Simulation summary

L21 MnCo₂Sn, -1.5% [110] uniaxial strain by PBEsol → total magnetic moment per atom 1.25 μ_B/atom [observed: unstrained MnCo2Sn (Fm-3m): saturation moment per atom = 1.27 μB (saturation magnetisation)]
LuYTl2Te3S (Pm) by r2SCAN → directionally averaged hole effective mass (harmonic mean) 0.273 m_0
C1 Ge2 Si1 (P3m1, #156) by r2SCAN → atomic volume 16.5 Å3/atom
Bi4 Ga4 In1 P1 (R3m, #160) by PBEsol → atomic volume 30.5 Å3/atom